formula  symmetry  case  theory  remark  result  experiment
NiTeO4 (1 1 0) surface  Imma, orthorhombic  8.5 Å film  r2SCAN  not the ground state  maximum spin magnetic moment on a single atom 0.924 μ_B  -
UCoAs2  P4/nmm  -  LDA  -  magnetic moment 0.40 μB per atom  net moment 0.45 μB/atom (roughly)
LaZnSi  P-6m2  (11-20) surface, 23.0 Å film  rev-vdW-DF2  doubtful: it includes the strain energy of another functional's geometry  surface energy per unit area 1.43 J/m^2  -
AuGaS2  Cc  (010) surface, 8.4 Å film  HSE06  -  calculated min. direct gap 2.837 eV  -
Pd4Si  P4/nbm, tetragonal  -  PET-OMAD-S (machine-learned potential)  -  bulk modulus 182 GPa  Pd4Si (amorphous): bulk modulus 182 GPa (293 K)
Mg6Si2N  Fm-3m  (111) surface, 4.9 Å film  HSE06  doubtful: it includes the strain energy of another functional's geometry  surface energy per unit area 0.79 J/m^2  -
GaPd5P  P4/mmm, tetragonal  indium on the gallium site, 1 in 4  PET-OMat-S (machine-learned potential)  -  ΔE_sub 0.06 eV  -
Mn3Nb6O11  P-3m1, trigonal  neutral niobium-site vacancy, 40-atom cell  r2SCAN  not the ground state  calculated energy separation between the highest filled and lowest empty states 0.141 eV  -
Sn4CuTi (1 0 1) surface  P4/mcc, tetragonal  8.4 Å film  HSE06  -  E_vac − EF 4.16 eV  -
ordered Ti3In0.5Ga0.5O  Amm2, orthorhombic  -  PBEsol  -  ΔEf -1.34 eV atom⁻¹  -
Al2Pt5Y (1 0 0) surface  I4/mmm, tetragonal  4.1 Å film  r2SCAN  -  E_vac − EF 4.37 eV  -
ordered Cs1.5Rb0.5TeCl4Br2  P-4m2, tetragonal  -  r2SCAN  -  mean atomic volume 34.0 Å^3/atom  -
ZnSr3N  Pm-3m, cubic  neutral nitrogen-site vacancy, 35-atom cell, from the pure elements  PET-OMat-S (machine-learned potential)  -  E_f 1.21 eV  -
ordered Hg0.4Zn0.6Se0.8Te0.2 (0 1 0) surface  R3m, rhombohedral  6.3 Å film  HSE03  -  electron affinity χ 4.06 eV  -
CrTi3ZrC5  R3m, rhombohedral  neutral titanium on the chromium site, 40-atom cell  PBEsol  -  D(E) averaged from about 0.4 eV below to about 0.4 eV above EF 0.290 states/eV per atom; near-EF spin polarization -0.01 %; net spin magnetization integrated over the cell 1.35 μ_B; maximum spin magnetic moment on a single atom 0.386 μ_B  -
In2VO5  Cmcm  (001) surface, 5.1 Å film  PBEsol+DMFT  -  largest long-lived d-shell local moment in the paramagnetic state 0.912 μ_B; largest unscreened (instantaneous) d-shell local moment 1.548 μ_B  -
PtRbCsC2 (11-20) surface  P3m1, trigonal  8.2 Å film  r2SCAN  -  electron affinity χ 1.40 eV  -
ordered Cd0.875Hg0.125S0.25Se0.75  P3m1, trigonal  neutral sulfur-site vacancy (next to 4 Cd), 32-atom cell, from the pure elements  SevenNet-0+D3(BJ) (machine-learned potential)  -  E_f 2.79 eV  -
TlLi2Cl3  -  thin film exposing the (010) face, about 8 Å thick (on the ordered crystal's own axes)  r2SCAN  -  electron affinity χ 2.82 eV  -
purple gold (Al2Au)  -  -  WC  -  D(E) averaged from about 0.4 eV below to about 0.4 eV above EF 0.296 states/eV per atom  -
Tl2MgCl4 (1 1 0) surface  C2/m, monoclinic  10.8 Å film  MS0  -  ionization potential 6.36 eV  -
CrNbMo4W2C8  Cm, monoclinic  -  r2SCAN  -  average distance from Cr to its 6 nearest neighbors 2.168 Å; average distance from Nb to its 6 nearest neighbors 2.221 Å  -
Ru5Rh  Cm  (010) surface, 8.1 Å film  SOGGA  -  D(E) averaged from about 0.2 eV below to about 0.2 eV above EF 1.495 states/eV per atom  -
Zn4CsAs3  P4/mmm, tetragonal  neutral arsenic-site vacancy (8-fold site), 32-atom cell, from the pure elements  LDA  doubtful: it includes the strain energy of another functional's geometry  E_f 2.06 eV  -